Computed values

We ran r²SCAN+rVV10 on Cl6Cs2Os (Fm-3m, cubic) and found that its volume is 28.8 Å³/atom.
When BaAg2RuF8 (P2/m) is calculated with r2SCAN, the volume is 15.7 Å³/atom.
When Ga5Re (Cmce, orthorhombic) is calculated with r2SCAN, the volume is 17.9 Å³/atom.
We ran r2SCAN on Ni3Te2 (R32, rhombohedral) and found that its volume is 17.6 Å³/atom. When Ni3Te2 (P21/m) is measured, the volume is 17.41 Å³/atom (diffraction).